Calculated properties

formula & symmetry & case & theory & remark & result & experiment \\
\hline
orthorhombic SnMoGe₂ & No. 26 & - & AM05 & - & E_f 0.3 eV/atom & - \\
Al2NP & P3m1 & - & LAK & doubtful: it includes the strain energy of another functional's geometry & E_f -0.8 eV/atom & - \\
PbBrI & P21/m & -1% biaxial strain in the (100) plane & hybrid DFT (HSE06) & - & calculated lowest direct band-gap energy E_dir 3.196 eV & - \\
MoNiSi & Imma & - & DFT (PBEsol) & - & density of states within about 0.2 eV of the Fermi energy 0.647 states/eV per atom; free-carrier plasma energy averaged over all directions 3.324 eV; direction-averaged ρλ 13.89 10⁻¹⁶ Ω m² & - \\
hexagonal W₂Al & No. 194 & - & SevenNet-l3i5 (machine-learned potential) & - & mean atomic volume 15 Å³ per atom & - \\
HfVSi2O7 & C2 & - & HISS & - & net magnetic moment μ 0.3 μB/atom & - \\
cubic TaMn & No. 221 & - & SCAN+rVV10 & - & mean atomic volume 14 Å³ per atom & - \\
tetragonal KLiSe & No. 129 & - & DFT (PBEsol) & - & lattice parameter a 4.458 angstrom; c 7.187 angstrom; D_calc 2.907 g cm⁻³; average nearest-neighbor distance 2.855 angstrom & a = 4.517, c = 7.241 Å (diffraction) \\
tetragonal CaMgPH & No. 129 & - & DFT (r2SCAN) & - & calculated lowest direct band-gap energy E_dir 1.921 eV & - \\
Zr2AgAuZn2 & P-6m2 & at 2.5 GPa & PET-MAD-S 1.6 (machine-learned potential) & without LO-TO splitting & highest-frequency Γ mode without LO–TO splitting 226 cm⁻¹ & - \\
orthorhombic ordered Mg₀.₂₅Zn₀.₇₅Te & No. 38 & - & PET-OMat-S (machine-learned potential) & - & mean atomic volume 31 Å³ per atom & - \\
Sc2MnAuC & P4/mmm & at 2 GPa & hybrid DFT (HSE06) & not the ground state & mean atomic volume 16 Å³ per atom & - \\